Computed values

At the vdW-DF-cx level, sodium bismuth sulfide (No. 141) shows a structural energy difference relative to the R-3m form of 35.16 meV atom⁻¹.
According to DFT-PBEsol, Y5Pb3 (No. 193) (+3% biaxial strain in the (10-10) plane) has a calculated band gap of 0.00 eV.
According to DFT-PBE, Bi2RuFeO6 (No. 146) (+2% biaxial strain in the (0001) plane, other dimensions held) has a net spin moment of 0.38 Bohr magnetons per atom.
According to HSE03, Bi3SbTe6 (No. 160) (-1% biaxial strain in the (0001) plane) has a calculated band gap of 0.63 eV.
According to DFT-PBE, Cd2STe (No. 8) has an average volume per atom of 25.9 A^3/atom.
At the HSE06@PBE level, a sheet of Sb2OTe2 (+0.75% biaxial strain in its plane) shows an EA of 3.49 eV.
At the DFT-PBE level, wurtzite CdTe (P63mc) shows a crystal density of 5.493 g/cm^3, a mean nearest-neighbour distance of 2.866 angstrom, an a-axis lattice constant of 4.676 angstrom, a c lattice constant of 7.665 angstrom and a shortest interatomic distance involving Cd of 2.866 angstrom. As measured, it has a density of 5.9 g/cm³ (wurtzite, 300 K) and a = 4.57, c = 7.47 Å.
According to PET-OMat-S (machine-learned potential), stannite copper manganese tin sulfide (No. 121) (-0.75% biaxial strain in the (100) plane) has an E_strained − E_unstrained of 0.457 meV atom⁻¹ and an avg. in-plane stress (+ = tension) of -0.474 GPa.
According to DFT (r2SCAN), BiFeO3 (R3c) (no spin) has an electronic density of states near the Fermi level (within about 0.2 eV) of 0.832 states/eV per atom.
At the DFT-PBE level, TaWSSe3 (P3m1) (remark: doubtful: it includes the strain energy of another functional's geometry) shows a formation enthalpy of -0.70 eV atom⁻¹.
At the TPSS level, Ba2BiTaO6 (No. 25) (+4.5% biaxial strain in the (100) plane, other dimensions held) shows a calculated band gap of 2.17 eV. Experimentally, Ba2BiTaO6 (R-3) has a band gap of 3.2 eV (film, 40 nm, optical absorption).
At the MACE-MPA-0 (machine-learned potential) level, InAlP2 (No. 115) (-2% uniaxial strain along [001]) shows an E_strained − E_unstrained of 2.069 meV atom⁻¹ and a σ (uniaxial, tension positive) of -1.384 GPa.
According to PBE+D3(BJ), NbReS4 (No. 187) has a crystal density of 6.382 g/cm^3, a mean nearest-neighbour distance of 2.424 angstrom, an a-axis lattice constant of 3.251 angstrom, a c lattice constant of 11.58 angstrom and a mean bond length between the Nb site and its 6 nearest neighbours of 2.453 angstrom.
According to DFT-PBEsol, Ta4Al3Ru (No. 229) (on the lattice of Sc4Al3Ru) has a mean nearest-neighbour distance of 2.859 angstrom and a mean bond length between the Ta site and its 8 nearest neighbours of 2.859 angstrom.
According to GFN1-xTB (tight binding), Ti2CN (No. 123) (remark: without LO-TO splitting) has a top zone-centre optical mode of 503 1/cm.
At the DFT-PBEsol level, zinc sulphide (No. 186) (+1% biaxial strain in the (0001) plane) shows an a-axis lattice constant of 3.826 angstrom, a c lattice constant of 61.49 angstrom, a crystal density of 4.151 g/cm^3, a mean nearest-neighbour distance of 2.324 angstrom, a shortest S–neighbor distance in the first coordination shell of 2.323 angstrom and a d_max from S to its first coordination shell of 2.335 angstrom. Experiment gives unstrained ZnS (phase not stated) a density of 4.079 g/cm³ (300 K).
At the PBE+U level, AgCuNi2O4 (No. 194) shows a net spin moment of 0.25 Bohr magnetons per atom.
At the EAM (force field) level, copper shows a frequency of the highest optical mode at Γ in the computed cell of 278.1 1/cm.
At the HSE06@PBE level, In3GaTe4 (P3m1) (-1% biaxial strain in the (0001) plane) shows a calculated band gap of 0.95 eV.
According to PW91, a two-dimensional (2D) nanosheet of gallium(II) sulfide has a calculated band gap of 2.57 eV.
According to GFN1-xTB (tight binding), WSSe (No. 164) has a calculated direct gap Eg,dir of 2.068 eV. In experiments on WSSe (alloy, P63/mmc), the optical gap is 1.77 eV (1 layer, micro-photoluminescence peak).
According to MS2, HfZrC2 (No. 166) has an electronic density of states near the Fermi level (within about 0.2 eV) of 0.136 states/eV per atom.
At the DFT-PBEsol level, NaBaCeSbO6 (No. 216) (-1.5% uniaxial strain along [111]) (remark: doubtful) shows a harmonic mean of the directional hole effective masses of 1.858 m_e.
According to AM05, Ge2Bi2Te5 (No. 8) (remark: doubtful: it includes the strain energy of another functional's geometry) has a formation enthalpy of -0.10 eV atom⁻¹. In the lab, Ge2Bi2Te5 (P-3m1) shows a formation enthalpy of -210 kJ/mol, or -0.2418 eV/atom (powder, 298 K, EMF of concentration cells).